## AlB2N3 in I-4m2, (001) biaxial strain, ε = +1.6%
PBEsol on HSE06 bands with spin–orbit coupling results
mean mobility of electrons over crystal directions at 300 K: 627.0 cm²/(V s)
average electron mobility in the strained plane at 300 K: 722.2 cm²/(V s)
isotropically averaged hole mobility (T = 300 K): 62.83 cm²/(V s)
mean μp within the strained plane at T = 300 K: 64.74 cm²/(V s)
μp normal to the strained plane at 300 K: 58.99 cm²/(V s)

## zinc-blende BP in F-43m, at 10 GPa
PBEsol results
volume per atom: 11 Å3/atom
lab value: BP (F-43m) at ambient pressure: volume = 11.68 Å³/atom (diffraction)

## ScInN2 in R3m
HSEsol results
calculated Eg (direct): 2.334 eV

## α-tungsten carbide, +3% (0001) biaxial strain, out-of-plane dimension fixed
PBE results
lowest optical phonon frequency at Γ (imaginary shown as negative): 507.7 cm-1

## hexagonal diamond silicon in P63/mmc, (10-10) biaxial strain, ε = +3%
GFN1-xTB (tight binding) results
volume per atom: 23 Å3/atom
lab value: unstrained Si (Fd-3m): volume = 20.02 Å³/atom (diffraction)

## ordered Si0.5Sn0.5 in P-6m2
PBEsol results
mass density: 4.542 g/cm3
mean NN distance: 2.479 Å
unit-cell parameter a: 4.220 Å
unit-cell parameter c: 6.961 Å
average distance from the Sn site to its 4 nearest neighbors: 2.650 Å

## TiRu2Nb in Fm-3m
LDA results
remark: doubtful
density of states within about 0.2 eV of the Fermi energy: 0.921 states/eV per atom

## PtMo2Nb in P42/mmc
r2SCAN results
volume per atom: 16 Å3/atom

## rock-salt ScN in Fm-3m, +1.5% biaxial strain in the (001) plane
r2SCAN results
volume per atom: 12 Å3/atom
lab value: unstrained ScN (Fm-3m): volume = 10.94 Å³/atom (diffraction)

## cuprite (dicopper oxide)
SCAN results
electron effective mass m*: 0.93 m_e
lab value: electron mass = 0.985 m_e (cuprite, time-resolved cyclotron resonance)

## PdWSi in F-43m
r2SCAN results
density of states within about 0.2 eV of the Fermi energy: 1.671 states/eV per atom
mean Fermi speed: 2.358 10⁵ m/s

## B1 hafnium monocarbide, (110) biaxial strain, ε = -0.5%
PBEsol results
EPC constant λ: 0.176
mean free path le of conduction electrons at 300 K: 24.64 nm

## Pd3Ru in Pm-3m
PBEsol results
polycrystalline longitudinal sound velocity: 5.486 km/s
polycrystalline transverse sound velocity: 2.839 km/s
θD from elastic constants: 390.7 K

## SnSi5 in I-4m2
PBEsol results
C33: 131.9 GPa
C44: 60.57 GPa
νH: 0.244
empirically estimated Vickers hardness: 7.600 GPa
polycrystalline longitudinal sound velocity: 6.770 km/s
polycrystalline transverse sound velocity: 3.942 km/s

## cubic lithium sulphide, (111) biaxial strain, ε = +2.4%
PBEsol results
electron effective mass m*: 0.40 m_e

## titanium difluoride (TiF2) in Fm-3m
MACE-MPA-0 (machine-learned potential) results
remark: without LO-TO splitting
ω_max(Γ): 324 cm-1

## ordered Ga0.5Al0.5Sb in P-4m2, (001) biaxial strain, ε = +2.4%
PBEsol results
volume per atom: 29 Å3/atom

## AuCu2In in P-3m1
PET-MAD-S 1.6 (machine-learned potential) results
volume per atom: 16 Å3/atom

## hexagonal lanthanum oxysulfide, external pressure of 8 GPa
PBEsol results
volume per atom: 18 Å3/atom
lab value: La2O2S (P-3m1) at ambient pressure: volume = 19.70 Å³/atom (diffraction)

## 2H-tin(IV) sulfide in P-3m1, external pressure of 1.5 GPa
HSE06 results
calculated bandgap energy: 1.9 eV
lab value: SnS2 (2H polytype, hexagonal layered, P-3m1) at ambient pressure: band gap = 2.25 eV (single crystal, 300 K, FTIR optical absorption)

## fcc La in Fm-3m, +2% biaxial strain in the (001) plane
PBEsol results
remark: doubtful
electrical resistivity at 300 K: 95 μΩ cm
lab value: unstrained La (fcc, Fm-3m): resistivity = 65 μΩ cm (273.15 K, ideal resistivity, impurity part subtracted)

## 3C-silicon carbide, external pressure of 15 GPa
PBE results
volume per atom: 10 Å3/atom
lab value: SiC (F-43m) at ambient pressure: volume = 10.35 Å³/atom (diffraction)

## cadmium diarsenide (CdAs2) in I4122, external pressure of 1.5 GPa
WC results
calculated Eg (direct): 0.801 eV

## zinc-blende ZnS, (001) biaxial strain, ε = +3%
LDA results
direction-averaged hole mass mh (harmonic mean): 0.340 m_e
E(ε) − E(0): 9.045 meV/atom
lab value: unstrained ZnS (zincblende, F-43m): hole mass = 0.59 m_e (300 K)